Formula  Symmetry  measured  Method  Remark  Computed band gap [eV]
YbAcON  Pca21, #29  -  r²SCAN  -  0.17
LiY5S8  I-4, #82  -  HSE06  -  2.92
C15H8F3NO2  Cc  -  HSE06  -  3.88
La3TiSe6  Cmc21, #36  -  HSE06  -  1.59
KLa2PtO5  P4/mbm, #127  -  HSE06  -  1.29
CrSI  Pmmn, #59  -  HSE06  -  1.36
CaPb2IrO6  P21/c, #14  -  HSE06  -  0.65
TiNb2Si6  C222, #21  -  r²SCAN  -  0.00
Si2ON2 (disilicon dinitride oxide)  Cmc21, #36  -  GW (G0W0@r2SCAN)  -  7.63
LiSb2F7  Pnma, #62  -  r2SCAN+rVV10  -  5.09
Na2Pd2NpS4  C2/m, #12  -  HSE06  -  0.00
SnGe3S4  Pm, #6  Ge0.75Sn0.25S (Pnma): band gap = 1.4 eV (nanostructure, diffuse reflectance)  GW (G0W0@r2SCAN)  -  1.67
Sc3Si5  P-62m, #189  -  r²SCAN  -  0.00
KAgBaCl4  P21/m, #11  -  r2SCAN+rVV10  -  3.73
Mn6Ni16P7  Fm-3m, #225  -  r²SCAN  -  0.00
Mg14ZrGa  Amm2, #38  -  r²SCAN  -  0.00
HfNiGe  F-43m  -  HSE06  -  0.71
Cd2GeTe4  I-4  -  r2SCAN+rVV10  -  0.90
Li8CeS6  R-3, #148  -  HSE06  -  2.58
Cr2VTe4  Cm, #8  -  r²SCAN  -  0.00
Cs2Ag2HgCl6  R-3m, #166  -  HSE06  -  2.20
HgRe2O8  P-3  -  r2SCAN+rVV10  -  3.36
Sc6ZnAl5  Cmmm, #65  -  r²SCAN  -  0.00
XeF3  P21/c, #14  -  HSE06  -  4.68
Ba7Nb4MoO20  P3m1, #156  -  HSE06  -  4.04
Sr2PaP3  C2/m, #12  -  HSE06  -  1.50
CsKB8O12F2  P321, #150  -  HSE06  -  8.12
LaV3O9  P21/m, #11  -  HSE06  -  4.20
KCaMoCl6  P-31c  -  HSE06  -  3.82
DyFeGe2O7  C2/m  -  r2SCAN+U  4f levels left out  3.05
LiLa4AlO8  Cmmm, #65  -  r²SCAN  -  2.77
C19H20O  Cmc21, #36  -  HSE06  -  4.38